Simulation summary

zinc-blende MgTe
functional: AM05
volume: 33.8 Å³ per atom
experimental value: MgTe (P63mc): volume = 33.00 Å³/atom (diffraction)

S₈Sn₃Ti in R3̄m
functional: r2SCAN meta-GGA
volume: 22.8 Å³ per atom

AsIn₂P in P4̄m2, 2 GPa
functional: GFN1-xTB (tight binding)
volume: 26.4 Å³ per atom

GaLuO₃ in P6₃/mmc
functional: LAK
volume: 12.3 Å³ per atom

TaWCN in Cm
functional: rev-vdW-DF2
volume: 10.6 Å³ per atom

InN in F-43m
functional: r2SCAN+D4
volume: 15.5 Å³ per atom
experimental value: InN (P63mc): volume = 15.39 Å³/atom (diffraction)

GdIr₂KSe₆ in P4/mmm, under biaxial strain of -1.2% in the (001) plane
functional: DFT (PBE)
volume: 23.6 Å³ per atom

BBi₂Ga in P3m1
functional: DFT-LDA
volume: 24.8 Å³ per atom